DFT results

| formula | symmetry | functional | V/N [Å3/atom] | experiment |
|---|---|---|---|---|
| triclinic VSn2La12NaO24 | P1 | r2SCAN meta-GGA | 17.2 | - |
| monoclinic V3InO6 | C2/m | r2SCAN+rVV10 | 14.0 | - |
| tetragonal HgPd9Na2 | P4/mmm | r2SCAN meta-GGA | 15.8 | - |
| orthorhombic Hg2Pd3Se | Cmcm | r2SCAN meta-GGA | 18.8 | - |
| Mg4FeO5 | Cm | r2SCAN+U | 9.5 | - |
| tetragonal WGe2 | I4/mmm | r2SCAN meta-GGA | 15.1 | - |
| ZnV3O8 | C2/m | r2SCAN+U | 12.3 | ZnV3O8 (Iba2): volume = 12.44 Å³/atom (diffraction) |
| tetragonal Au2Tm | I4/mmm | r2SCAN meta-GGA | 20.0 | volume = 19.69 Å³/atom (diffraction) |
| tetragonal ZnH4As2O8 | I-42d | r2SCAN meta-GGA | 13.0 | - |
| cubic OsRuTa2 | Fm-3m | r2SCAN+rVV10 | 15.8 | - |
| tetragonal Al2Rb3Si2 | I4/mmm | r2SCAN+rVV10 | 38.1 | - |
| rhombohedral MoMg3O6 | R3 | HSE06 hybrid DFT | 10.4 | - |